Simulation summary

* Co₃NiB₂ (Fmm2, no. 42): SOGGA net spin moment 0.44 Bohr magnetons per atom
* FeGe2 (I4/mcm), +1.5% uniaxial strain along [001], other dimensions held: WC net spin moment 0.40 Bohr magnetons per atom
* SnReS2Se2 (P-3m1): LDA (VWN) net spin moment 0.14 Bohr magnetons per atom
* GdCoPbSi2 (Aem2): HSE06 net spin moment 1.38 Bohr magnetons per atom
* AlAgU (P6₃/mmc, no. 194): SCAN+rVV10 net spin moment 1.07 Bohr magnetons per atom
* L10 PtCo (P4/mmm, no. 123), +2.25% shear strain between [100] and [001]: LDA net spin moment 1.02 Bohr magnetons per atom; vs experiment: unstrained PtCo (P4/mmm): net moment = 1.2 μB/atom
* Rb2RuF6 (P-3m1): LDA net spin moment 0.22 Bohr magnetons per atom
* VSe (Cmcm): PBEsol net spin moment 0.00 Bohr magnetons per atom
* FeMn₃Pt₄ (I4/mmm, no. 139), on the lattice of Ni4Mn3Fe: r²SCAN (remark: doubtful: it relaxed to a cell whose proportions differ from the given one's by over 8%) net spin moment 2.08 Bohr magnetons per atom
* Th3P4-type U₃Sb₄, +0.8% biaxial strain in the (111) plane: PBEsol net spin moment 0.86 Bohr magnetons per atom; vs experiment: unstrained U3Sb4 (Th3P4 type, I-43d): saturation moment per atom = 0.686 μB
* IrRhCo₈ (P3m1, no. 156): PBEsol net spin moment 1.36 Bohr magnetons per atom
* In₂AgNi₂Co₃ (R3m, no. 160): r²SCAN net spin moment 0.78 Bohr magnetons per atom
* VCo (Pm-3m): v2-sregTM net spin moment 0.96 Bohr magnetons per atom
* Mn₅C₃ (I4/mcm, no. 140), on the lattice of Mn5B3: PBEsol (remark: doubtful: a control may not isolate what it is meant to, or may not be quite as described) net spin moment 0.84 Bohr magnetons per atom
* InAu₂Ti₃ (P4/mmm, no. 123): HSE06 (remark: doubtful) net spin moment 0.48 Bohr magnetons per atom
* Mg2Pt9Ir (P4/mmm): optB86b-vdW (remark: doubtful) net spin moment 0.09 Bohr magnetons per atom
* NiCo₃Hf₂Si₄ (P4̄m2, no. 115): vdW-DF-cx net spin moment 0.03 Bohr magnetons per atom
* IrBaGeO₆ (P312, no. 149), -1% biaxial strain in the (0001) plane: r²SCAN net spin moment 0.33 Bohr magnetons per atom
* CuLaSb₂O₇Cl (P4/mmm, no. 123), at 12 GPa: r²SCAN net spin moment 0.09 Bohr magnetons per atom
* Sc2ZrTiCo4 (P4/mmm), +1.2% biaxial strain in the (100) plane: r²SCAN (remark: doubtful) net spin moment 0.28 Bohr magnetons per atom
* Cr2OSBr2 (Pmmn), at 1 GPa: vdW-DF-cx net spin moment 1.00 Bohr magnetons per atom
* NiLa₂O₄ (I4/mmm, no. 139), +1% biaxial strain in the (001) plane: PBEsol net spin moment 0.08 Bohr magnetons per atom
* Ni₂CrHg₅O₈ (P4/mmm, no. 123): HSE06 net spin moment 0.41 Bohr magnetons per atom
* PtRhCo8 (P4/m): r²SCAN net spin moment 1.65 Bohr magnetons per atom